DFT results

Calculations on As1 Ga2 P1 (P3m1) with hybrid DFT (HSE06) yield a calculated direct band gap of 1.61 eV, a density of 4.70 g/cc and a decomposition energy (negative if stable) of 20 meV atom⁻¹. In the lab, GaP0.5As0.5 (alloy, F-43m) shows a smallest direct gap of 2.04 eV (polycrystal, 1e+17 carriers per cm³, 300 K, electroreflectance).
Calculations on Lu2 O7 Se2 (P4₂/ncm) with hybrid DFT (HSE06) yield a calculated direct band gap of 4.62 eV, a density of 7.35 g/cc and a decomposition energy (negative if stable) of 13 meV atom⁻¹.
With rev-vdW-DF2, we obtain for Te2Br (Cmmm) an atomic volume of 41.1 Å3/atom. When Te2Br (Pnma) is measured, the volume is 31.98 Å³/atom (diffraction).
With r2SCAN+U, we obtain for Cr1 F6 K2 Sb1 (R3̄m) a max. atomic moment of 2.44 Bohr magnetons and a μ_0M_s of 0.03 T.
With DFT (r2SCAN), we obtain for C1 N2 Zn1 (R3̄m) an atomic volume of 10.6 Å3/atom. As measured, C1 N2 Zn1 (I-42d) has a volume of 13.16 Å³/atom (293 K, diffraction).
Calculations on F11 Ni2 Rb7 (I4/mmm) with r2SCAN+U yield a max. atomic moment of 1.74 Bohr magnetons, a μ_0M_s of 0.00 T and an energy of the lowest non-ferromagnetic order relative to the ferromagnetic state of -46 meV per magnetic atom.
With DFT-PBE, we obtain for NaYCl4 (P2/c) a calculated direct band gap of 4.83 eV.
Calculations on Rb8Rh2O9 (P-1) with DFT (r2SCAN) yield a magnetic moment of 0.00 μ_B/atom.
With DFT-PBE, we obtain for Ba2OsO6 (P-3m1) a ΔHf of -1.94 eV per atom.
Calculations on BaPd3Ga2 (Imma) with DFT (r2SCAN) yield a ΔHf of -0.78 eV per atom.
Calculations on Cu1 Mn1 (P4/mmm) with DFT (r2SCAN) yield a max. atomic moment of 3.81 Bohr magnetons, a μ_0M_s of 0.00 T, an absolute DOS spin polarization at EF of 0.0 % and an energy of the lowest non-ferromagnetic order relative to the ferromagnetic state of -90.5 meV per magnetic atom.
With a test of r2SCAN+U's magnetic order (no splitting calculated), we obtain for F4 Fe1 Li1 (P2₁2₁2) a mean altermagnetic spin-splitting energy calculated with the HSE06 hybrid functional of 0.000 eV.
With DFT (r2SCAN), we obtain for Mo3 Na2 S13 (Cm) an atomic volume of 25.4 Å3/atom.
Calculations on SrLaNiO4 (I4mm) with DFT (r2SCAN) yield a density of 6.42 g/cc, a cohesive energy of the solid of 5.76 eV per atom and an electronic DOS g(EF) of 0.12 per eV per atom.
With r2SCAN+U+rVV10, we obtain for dittmarite-type KNiPO₄·H₂O a max. atomic moment of 1.71 Bohr magnetons, a μ_0M_s of 0.00 T and an energy of the lowest non-ferromagnetic order relative to the ferromagnetic state of -3 meV per magnetic atom.
Calculations on Cs3AuPbGe3 (Pmn21) with r2SCAN+rVV10 yield a ΔHf of -0.33 eV per atom.
Calculations on Mn2 Na3 Ni1 O6 (C2) with DFT-PBE yield a max. atomic moment of 3.11 Bohr magnetons, a μ_0M_s of 0.00 T and an energy of the lowest non-ferromagnetic order relative to the ferromagnetic state of -38.7 meV per magnetic atom.
With r2SCAN+U, we obtain for Cr1 O5 V2 (Cc) an atomic volume of 10.2 Å3/atom.
Calculations on beta-MnO2 (P42/mnm) with r2SCAN+U yield a modulus of elasticity in shear of 119 GPa and a Young's modulus E of 307 GPa.
With PBE force theorem, Monte Carlo, we obtain for MgNi11 (P-3m1) (transition: Curie) a Curie temperature TC from force-theorem exchange parameters of 289 K.
Calculations on Mg4 Mn1 O5 (P6̄m2) with r2SCAN+U yield a density of 4.00 g/cc and a decomposition energy (negative if stable) of 55 meV atom⁻¹.
Calculations on C2 Cl2 Gd9 O6 (R3̄m) with DFT-PBE yield a magnetic moment of 0.00 μ_B/atom.
With DFT (r2SCAN), we obtain for H13 Li5 Ni2 (P4/mmm) a density of 1.70 g/cc and a cohesive energy of the solid of 2.54 eV per atom.
Calculations on EuGe2-type SrGe₂ with hybrid DFT (HSE06) yield an atomic volume of 25.4 Å3/atom. Measurements on it find a volume of 25.11 Å³/atom (diffraction).
Calculations on Ba1 F6 Pt1 (R3̄m) with hybrid DFT (HSE06) yield a ΔHf of -2.55 eV per atom.
Calculations on Ni2 O3 Pd1 (P3̄m1) with r2SCAN+U yield a magnetic moment of 0.00 μ_B/atom.
With DFT (r2SCAN), we obtain for Ba2Mn3CoAs4 (P42/mcm) a ΔHf of -0.85 eV per atom.
Calculations on Cl1 I1 Pd1 (Pca2₁) with r2SCAN+rVV10 yield an atomic volume of 26.7 Å3/atom.
With hybrid DFT (HSE06), we obtain for K3TaS4 (I-43m) a magnetic moment of 0.00 μ_B/atom.
Calculations on B1 Eu1 O3 (P2₁2₁2₁) with DFT (r2SCAN) yield a magnetic moment of 1.20 μ_B/atom.
With DFT-PBEsol, we obtain for F5 Sn1 Tl3 (I4) a calculated direct band gap of 2.01 eV.
With DFT (r2SCAN), we obtain for Co1 F4 Li1 (P2₁/c) a density of 3.69 g/cc, a decomposition energy (negative if stable) of -22 meV atom⁻¹ and a cohesive energy of the solid of 4.17 eV per atom.